According to r2SCANh+SOC, cubic MgZnIn<sub>4</sub>O<sub>8</sub> [F-43m] has a computed lowest direct band-gap energy E<sub>dir</sub> of 3.070 eV.
At the HISS level, triclinic SrScF<sub>5</sub> [P-1] shows a computed lowest direct band-gap energy E<sub>dir</sub> of 9.041 eV.
According to LAK, monoclinic PtS<sub>2</sub>Cl<sub>2</sub> [C2/m] has a computed lowest direct band-gap energy E<sub>dir</sub> of 1.034 eV.
According to evGW0@r2SCAN, cubic Cs<sub>2</sub>RbAlF<sub>6</sub> [Fm-3m] has a computed lowest direct band-gap energy E<sub>dir</sub> of 11.01 eV.
According to PBEsol, ScGaAl2N4 [P3m1] (-1.5% uniaxial strain along [0001]) has a computed lowest direct band-gap energy E<sub>dir</sub> of 3.139 eV.
According to LDA, vacancy-ordered double perovskite Cs<sub>2</sub>HfBr<sub>6</sub> [Fm-3m] has a computed lowest direct band-gap energy E<sub>dir</sub> of 2.920 eV.
According to ωB97X, trigonal GeSi<sub>3</sub> [P3m1] (biaxially strained by +1.2% in the (0001) plane) has a computed lowest direct band-gap energy E<sub>dir</sub> of 5.478 eV.
According to PBEsol, LiNbO3-type MgSiO<sub>3</sub> (at 6 GPa) has a computed lowest direct band-gap energy E<sub>dir</sub> of 5.887 eV. Experimentally, MgSiO3 (enstatite, Pbca) at ambient pressure has a band gap of 8.8 eV (300 K, normal-incidence specular reflectance).
According to HSE06, rhombohedral SrMgBr<sub>2</sub> [R-3m] has a computed lowest direct band-gap energy E<sub>dir</sub> of 1.614 eV, a hole effective mass (harmonic mean over directions) of 0.500 m0, an elastic tensor component C<sub>11</sub> of 15.09 GPa, an elastic tensor component C<sub>12</sub> of 3.16 GPa, an elastic tensor component C<sub>13</sub> of 0.49 GPa and an elastic tensor component C<sub>33</sub> of 2.55 GPa.
According to GW (G₀W₀@HSE06), tetragonal MgAl<sub>2</sub>Se<sub>4</sub> [I-42m] has a computed lowest direct band-gap energy E<sub>dir</sub> of 3.910 eV.
At the sX-LDA level, tetragonal CaF<sub>2</sub> [P4<sub>2</sub>/mnm] shows a computed lowest direct band-gap energy E<sub>dir</sub> of 8.925 eV. Measurements on CaF2 (Fm-3m) find a smallest direct gap of 12.1 eV (far-UV reflectance).
According to HSE06, orthorhombic GaAl<sub>4</sub>SbAs<sub>4</sub> [Imm2] (at 6 GPa) has a computed lowest direct band-gap energy E<sub>dir</sub> of 1.350 eV.
At the TPSSh level, LuScO2S [P4mm] (on the lattice of LaScO2S) shows a computed lowest direct band-gap energy E<sub>dir</sub> of 3.942 eV.
According to HSE06, Pb6SSe4Te [P3m1] has a computed lowest direct band-gap energy E<sub>dir</sub> of 0.826 eV.
According to r2SCAN50, tetragonal zircon BiVO4 [I41/amd] (+4.5% uniaxial strain along [001], other dimensions held) has a computed lowest direct band-gap energy E<sub>dir</sub> of 6.793 eV.
At the HSE06 level, monoclinic Rb<sub>4</sub>HClBr<sub>2</sub> [P2/m] (uniaxial strain ∥ [001]: -1%) shows a computed lowest direct band-gap energy E<sub>dir</sub> of 4.706 eV, an energy relative to the unstrained structure of 0.184 meV/atom and a uniaxial tensile stress (negative in compression) of -0.155 GPa.
At the TASK level, hexagonal WSnS<sub>4</sub> [P-6m2] shows a computed lowest direct band-gap energy E<sub>dir</sub> of 1.362 eV.
At the HSE06+D3 level, rhombohedral Li<sub>2</sub>HfCl<sub>6</sub> [R-3] shows a computed lowest direct band-gap energy E<sub>dir</sub> of 5.696 eV.
At the HSE06 level, trigonal SrMgAsH [P3m1] shows a computed lowest direct band-gap energy E<sub>dir</sub> of 3.010 eV.
At the HSE12 level, cubic Cs<sub>2</sub>CdGeCl<sub>6</sub> [Fm-3m] shows a computed lowest direct band-gap energy E<sub>dir</sub> of 3.853 eV and a hole effective mass (harmonic mean over directions) of 0.594 m0.
At the DD-RSH-CAM level, Rb2ZnO2 [Ibam] (on the lattice of K2ZnO2) shows a computed lowest direct band-gap energy E<sub>dir</sub> of 6.102 eV.
According to WC, rhombohedral YAl<sub>3</sub>O<sub>6</sub> [R3] has a computed lowest direct band-gap energy E<sub>dir</sub> of 5.032 eV.
According to DD-PBE0, triclinic Al<sub>4</sub>Te<sub>3</sub>SeAt<sub>4</sub> [P1] (at 1 GPa) has a computed lowest direct band-gap energy E<sub>dir</sub> of 2.055 eV.
At the DD-PBE0 level, MgCd3S3Te [Pmn21] shows a computed lowest direct band-gap energy E<sub>dir</sub> of 2.579 eV.